{"formula": "chalcopyrite magnesium silicon phosphide", "observed": "band gap = 2.34 eV (chalcopyrite, UV-vis-NIR transmittance)", "xc": "r2SCAN0", "calculated band gap [eV]": 2.80}
{"formula": "Aurivillius-phase strontium bismuth niobate", "sg": "Cmc2_1, orthorhombic", "observed": "band gap = 3.43 eV (orthorhombic)", "xc": "MS2", "calculated band gap [eV]": 2.64}
{"formula": "α-MnMoO4", "sg": "C2/m", "xc": "vdW-DF-cx", "calculated band gap [eV]": 1.22}
{"formula": "Sn2P2S6", "sg": "Pc", "case": "on the r2SCAN structure", "xc": "HISS", "calculated band gap [eV]": 3.09}
{"formula": "tetragonal copper(I) azide", "sg": "I4_1/a, tetragonal", "case": "on the r2SCAN structure", "observed": "band gap = 4.17 eV", "xc": "PBE0", "calculated band gap [eV]": 3.04}
{"formula": "hexagonal Ga3Ge2Nd3O10S3", "sg": "P-62c, hexagonal", "xc": "RPBE", "remark": "4f levels left out", "calculated band gap [eV]": 3.05}
{"formula": "cubic Ca3Cr2O12Si3", "sg": "Ia-3d, cubic", "xc": "hybrid DFT (HSE06)", "calculated band gap [eV]": 5.39}
{"formula": "cubic europium iron garnet", "sg": "Ia-3d, cubic", "xc": "r2SCAN0", "calculated band gap [eV]": 4.30}
{"formula": "trirutile zinc antimonate", "case": "on the r2SCAN structure", "observed": "optical gap = 3.38 eV (the weak onset of a forbidden direct transition, at an unstated temperature, from a Tauc plot, on a single crystal)", "xc": "mBJ", "calculated band gap [eV]": 2.37}
{"formula": "BaFeSi4O10", "sg": "P4/ncc", "xc": "vdW-DF2", "calculated band gap [eV]": 1.36}
{"formula": "orthorhombic B2CsNbO6", "sg": "Pmn2_1, orthorhombic", "case": "on the r2SCAN structure", "xc": "G0W0 from HSE06", "calculated band gap [eV]": 6.19}
{"formula": "fluorite thorium dioxide", "observed": "band gap = 5.75 eV", "xc": "r2SCAN+D4", "calculated band gap [eV]": 4.92}